Computed values

1. TaPd intermetallic (P4/nmm), +1% uniaxial strain along [100]: DFT-PBEsol cell volume per atom 16.1 Å3/atom
2. AlIn3N4 (Amm2): DFT (LDA) calculated smallest valence-to-conduction band gap at the same k-point 0.418 eV
3. CoPd₅ intermetallic (R32), -1% biaxial strain in the (0001) plane: PBEsol+SOC density of states N(E) averaged over approximately E_F ± 0.2 eV 1.356 states/eV per atom, maximum local spin moment 2.148 μB, max. abs. orbital moment on a single atom 0.117 μB
4. Sc₃Ag₃ReSe₈ (scandium silver rhenium selenide) (R3̄m): DFT-PBEsol maximum local spin moment 1.678 μB
5. FeIr2 (C2/m), spins parallel: DFT-PBEsol cell volume per atom 13.1 Å3/atom
6. TaMoPt4 (Pmmm): revTPSS (remark: doubtful: it includes the strain energy of another functional's geometry) formation energy per atom -0.56 eV/atom
7. Ag₂F₈Sb (C2/m): rev-vdW-DF2 calculated band gap 0.00 eV
8. BaAl2Sn2O8 (P-3): DFT-PBEsol min. optical phonon freq. at Γ (imag. as negative) 29.09 cm-1, average ε_∞ 3.011, zero-frequency electronic refractive index (directional average) 1.735, refractive index difference n_e − n_o 0.007
9. HfNbVTe₆ (hafnium niobium vanadium telluride) (P3m1): MS-PBEl net magnetization 0.18 μB/atom
10. Ru₃Ni intermetallic (Imm2): r2SCAN+rVV10 formation energy per atom 0.13 eV/atom
11. IrRh₇ intermetallic (Fm3̄m): PET-MAD-S 1.6 (machine-learned potential) compression modulus 252 GPa
12. BaSrZr₂O₆ (barium strontium zirconium oxide) (Amm2), +2% biaxial strain in the (100) plane, other dimensions held: DFT-PBEsol (remark: doubtful: the result may have an error that comes from the set-up or the analysis) directionally averaged hole effective mass (harmonic mean) 1.437 m0
13. Al₄As₆B₃Sb (Imm2): hybrid DFT (HSE06) (remark: doubtful: it includes the strain energy of another functional's geometry) formation energy per atom -0.15 eV/atom
14. Fe5Pt4 (I4/mmm), spins alternating (001) planes: DFT-PBEsol net magnetization 0.00 μB/atom
15. Cr3Al2B2 (Cmmm), +2% biaxial strain in the (001) plane: PET-OMat-S (machine-learned potential) (remark: not the ground state) total energy per atom referenced to zero strain 9.538 meV per atom, average in-plane stress (tensile positive) 6.894 GPa
16. BrCsF₂ (P6₃/mmc): PET-MAD-S 1.6 (machine-learned potential) second-order elastic constant C11 23.20 GPa, second-order elastic constant C12 14.75 GPa, second-order elastic constant C13 12.59 GPa, second-order elastic constant C33 13.33 GPa, second-order elastic constant C44 -2.36 GPa
17. CaYAg₂Sn₂ intermetallic (P3̄m1): SOGGA density of states N(E) averaged over approximately E_F ± 0.2 eV 0.427 states/eV per atom
18. MnZnB (manganese zinc boride) (Cmmm): hybrid DFT (HSE06) (remark: doubtful: it relaxed to a cell whose proportions differ from the given one's by over 8%) cell volume per atom 12.7 Å3/atom
19. CoITe (P2₁/m): vdW-DF2 cell volume per atom 28.5 Å3/atom
20. wurtzite LiBr (P63mc): DFT (LDA) min. optical phonon freq. at Γ (imag. as negative) 42.34 cm-1, average ε_∞ 2.953, zero-frequency electronic refractive index (directional average) 1.718, refractive index difference n_e − n_o 0.013; vs experiment: LiBr (Fm-3m): electronic permittivity = 3.22 (low temperature); LiBr (cubic, Fm-3m): refractive index = 1.784 (at 589 nm)
21. Sn₅Pb₃Si₂ (tin lead silicide) (Imm2): DFT-PBEsol cell volume per atom 33.3 Å3/atom
22. Sc₆O (scandium oxide) (P3̄1m): DFT (LDA) density of states N(E) averaged over approximately E_F ± 0.2 eV 1.545 states/eV per atom
23. BaAgCu₂ intermetallic (R3̄m): vdW-DF-C09 density of states N(E) averaged over approximately E_F ± 0.2 eV 0.432 states/eV per atom, average Fermi velocity 5.379 10⁵ m/s
24. C₂LiN₃ (Cmcm): r2SCAN+D3(BJ) m_e* 1.03 m0
25. Eu₂GeSnZn₂ (P6̄m2): HSE12s (remark: doubtful: it relaxed to a cell whose proportions differ from the given one's by over 8%) compression modulus 43 GPa
26. CsBe₄As₃ (cesium beryllium arsenide) (P4/mmm): MACE-MPA-0 (machine-learned potential) cell volume per atom 19.0 Å3/atom
27. PtPdSi2 (Pmc21): MACE-MPA-0 (machine-learned potential) cell volume per atom 15.0 Å3/atom
28. SrRu₂O₆ (strontium ruthenium oxide) (P3̄1m), +1.5% biaxial strain in the (11-20) plane: N12 cell volume per atom 13.7 Å3/atom
29. ZrAuPb intermetallic (Pnma), on the lattice of ZrAuSn: DFT (r2SCAN) density of states N(E) averaged over approximately E_F ± 0.4 eV 0.374 states/eV per atom
30. InAl3SbAs3 (Pmm2): DFT-PBEsol min. optical phonon freq. at Γ (imag. as negative) 55.01 cm-1
31. AuCuFe₂O₄ (gold copper iron oxide) (P6̄m2): SCAN+rVV10 (remark: doubtful: it includes the strain energy of another functional's geometry) formation energy per atom -1.19 eV/atom
32. scandium orthoaluminate (ScAlO₃) (P6₃/mmc): DFT (r2SCAN) cell volume per atom 11.2 Å3/atom; vs experiment: ScAlO3 (Pnma): volume = 9.30 Å³/atom (283 K, diffraction)